{"compound": "Hf₃V₂N₅", "space_group": "#166", "system": "+1% uniaxial strain parallel to [0001]", "method": "GGA-PBE", "remark": "doubtful", "density of states within about 0.2 eV of the Fermi energy [states/eV per atom]": 0.545, "spin polarisation in the vicinity of the Fermi level [%]": 24.24, "largest single-site spin moment (m_max) [μB]": 0.618}
{"compound": "Cu₂CdSn", "space_group": "#187", "system": "biaxially strained by +1.2% in the (11-20) plane", "method": "PW91", "density of states within about 0.2 eV of the Fermi energy [states/eV per atom]": 0.463, "⟨v_F⟩ [10⁵ m/s]": 9.550}
{"compound": "δ-AuSn", "method": "GGA-PBE", "density of states within about 0.2 eV of the Fermi energy [states/eV per atom]": 0.334, "⟨v_F⟩ [10⁵ m/s]": 11.31, "direction-averaged Drude plasma frequency [eV]": 7.185, "ω_p (basal plane) [eV]": 7.415, "unscreened plasma frequency along c [eV]": 6.701, "product of resistivity and electron mean free path, averaged over directions [10⁻¹⁶ Ω m²]": 11.32}
{"compound": "PbHgO₂", "space_group": "#51", "method": "revPBE", "remark": "doubtful: it relaxed to a cell whose proportions differ from the given one's by over 8%", "density of states within about 0.2 eV of the Fermi energy [states/eV per atom]": 0.170}
{"compound": "HfCd₂", "space_group": "#227", "method": "r2SCAN meta-GGA", "density of states within about 0.2 eV of the Fermi energy [states/eV per atom]": 1.116}
{"compound": "VWSe₂Te₂", "space_group": "#156", "system": "lattice parameters set to TaWSe₂Te₂ values", "method": "rev-vdW-DF2", "density of states within about 0.2 eV of the Fermi energy [states/eV per atom]": 0.229, "spin polarisation in the vicinity of the Fermi level [%]": -50.31, "largest single-site spin moment (m_max) [μB]": 0.834}
{"compound": "L10 AuCu", "space_group": "P4/mmm", "method": "MS2", "density of states within about 0.2 eV of the Fermi energy [states/eV per atom]": 0.315}
{"compound": "TaReS₂Te₂", "space_group": "#187", "method": "r²SCAN+rVV10", "density of states within about 0.2 eV of the Fermi energy [states/eV per atom]": 0.583}
{"compound": "Pt₃Ge₂", "space_group": "#63", "system": "+2.4% uniaxial strain parallel to [010]", "method": "GGA-PBEsol", "density of states within about 0.2 eV of the Fermi energy [states/eV per atom]": 0.398, "strain-induced change in total energy [meV/atom]": 3.767, "axial stress under uniaxial loading (tensile positive) [GPa]": 3.267}
{"compound": "Ca3VCAs2", "space_group": "P-6m2", "method": "GGA-PBEsol", "density of states within about 0.2 eV of the Fermi energy [states/eV per atom]": 0.575, "spin polarisation in the vicinity of the Fermi level [%]": 23.67, "largest single-site spin moment (m_max) [μB]": 1.881}
{"compound": "NaBaNbBiO6", "space_group": "F-43m", "system": "at 8 GPa", "method": "GGA-PBE", "density of states within about 0.2 eV of the Fermi energy [states/eV per atom]": 0.172}
{"compound": "ZrTa₃AlC₅", "space_group": "#160", "method": "GGA-PBEsol", "density of states within about 0.2 eV of the Fermi energy [states/eV per atom]": 0.221}
{"compound": "Bi2RuFeO6", "space_group": "R3", "method": "PBE+U", "density of states within about 0.2 eV of the Fermi energy [states/eV per atom]": 0.420, "spin polarisation in the vicinity of the Fermi level [%]": -81.96, "largest single-site spin moment (m_max) [μB]": 4.084}
{"compound": "VFe2Al", "space_group": "Fm-3m", "method": "GGA-PBEsol", "density of states within about 0.2 eV of the Fermi energy [states/eV per atom]": 0.109}
{"compound": "AgGaSeTe", "space_group": "#123", "method": "GGA-PBE", "density of states within about 0.2 eV of the Fermi energy [states/eV per atom]": 0.439, "⟨v_F⟩ [10⁵ m/s]": 7.941}
{"compound": "CoPdSi₂", "space_group": "#4", "system": "-2.4% uniaxial strain parallel to [100]", "method": "PW91", "density of states within about 0.2 eV of the Fermi energy [states/eV per atom]": 0.420}
{"compound": "Ru2Rh", "space_group": "P-3m1", "method": "r2SCAN meta-GGA", "density of states within about 0.2 eV of the Fermi energy [states/eV per atom]": 0.946}
{"compound": "rock-salt SiC", "space_group": "Fm-3m", "method": "GGA-PBEsol", "density of states within about 0.2 eV of the Fermi energy [states/eV per atom]": 0.136, "relative energy vs. the R3m polymorph [meV/atom]": 654.9}
{"compound": "C15 ScAl₂", "space_group": "#227", "system": "biaxially strained by +3% in the (001) plane", "method": "DFT-LDA", "density of states within about 0.2 eV of the Fermi energy [states/eV per atom]": 0.632, "strain-induced change in total energy [meV/atom]": 20.58, "direction-averaged in-plane stress σ_ip (positive for tension) [GPa]": 6.031}
{"compound": "MgCrPBr", "space_group": "Pmm2", "system": "+1.5% shear strain between [010] and [001]", "method": "GGA-PBEsol", "density of states within about 0.2 eV of the Fermi energy [states/eV per atom]": 0.404, "⟨v_F⟩ [10⁵ m/s]": 2.799, "spin polarisation in the vicinity of the Fermi level [%]": 100, "largest single-site spin moment (m_max) [μB]": 3.531, "strain-induced change in total energy [meV/atom]": 0.199, "τ [GPa]": 0.184}
{"compound": "B1 indium arsenide", "method": "r2SCAN meta-GGA", "density of states within about 0.2 eV of the Fermi energy [states/eV per atom]": 0.539, "⟨v_F⟩ [10⁵ m/s]": 7.903}
{"compound": "WMo₃N₄", "space_group": "#187", "method": "GGA-PBE", "density of states within about 0.2 eV of the Fermi energy [states/eV per atom]": 0.359}
{"compound": "CaF2-type cobalt disilicide", "method": "DFT-LDA", "density of states within about 0.2 eV of the Fermi energy [states/eV per atom]": 0.332, "⟨v_F⟩ [10⁵ m/s]": 7.654}
{"compound": "HfCo₂", "space_group": "#227", "method": "GGA-PBEsol", "density of states within about 0.2 eV of the Fermi energy [states/eV per atom]": 1.342, "spin polarisation in the vicinity of the Fermi level [%]": -7.00, "largest single-site spin moment (m_max) [μB]": 0.366}
{"compound": "In2Ga2AsSb3", "space_group": "Imm2", "system": "at 0.5 GPa", "method": "GGA-PBE", "density of states within about 0.2 eV of the Fermi energy [states/eV per atom]": 0.503}
{"compound": "IrPdGe", "space_group": "#194", "method": "rSCAN", "density of states within about 0.2 eV of the Fermi energy [states/eV per atom]": 0.508}
{"compound": "Pd₂GaSb", "space_group": "#31", "method": "GGA-PBE", "density of states within about 0.2 eV of the Fermi energy [states/eV per atom]": 0.279}
{"compound": "LiPbH₃", "space_group": "#221", "method": "GGA-PBE", "density of states within about 0.2 eV of the Fermi energy [states/eV per atom]": 0.091, "G_H [GPa]": 31.14, "Young's modulus (Voigt–Reuss–Hill average) [GPa]": 76.08, "second-order elastic constant C11 [GPa]": 82.50, "second-order elastic constant C12 [GPa]": 27.06, "second-order elastic constant C44 [GPa]": 33.65}
{"compound": "Zr2CN", "space_group": "R-3m", "method": "RPBE", "density of states within about 0.2 eV of the Fermi energy [states/eV per atom]": 0.262, "⟨v_F⟩ [10⁵ m/s]": 7.977}
{"compound": "Au₆CSi₂", "space_group": "#189", "system": "external pressure of 12 GPa", "method": "PBE+D3", "density of states within about 0.2 eV of the Fermi energy [states/eV per atom]": 0.402}
{"compound": "cubic chromium nitride", "method": "GGA-PBEsol", "remark": "not the ground state", "density of states within about 0.2 eV of the Fermi energy [states/eV per atom]": 1.152, "⟨v_F⟩ [10⁵ m/s]": 2.517, "spin polarisation in the vicinity of the Fermi level [%]": 55.10, "G_H [GPa]": 98.62, "Young's modulus (Voigt–Reuss–Hill average) [GPa]": 254.4, "second-order elastic constant C11 [GPa]": 433.2, "expt.": "Young's modulus 400 GPa (B1-NaCl); CrN (Fm-3m): C11 540 GPa (film, X-ray diffraction strain analysis of a polycrystalline coating)"}
{"compound": "TiW", "space_group": "#65", "method": "revPBE", "density of states within about 0.2 eV of the Fermi energy [states/eV per atom]": 1.425, "⟨v_F⟩ [10⁵ m/s]": 3.947}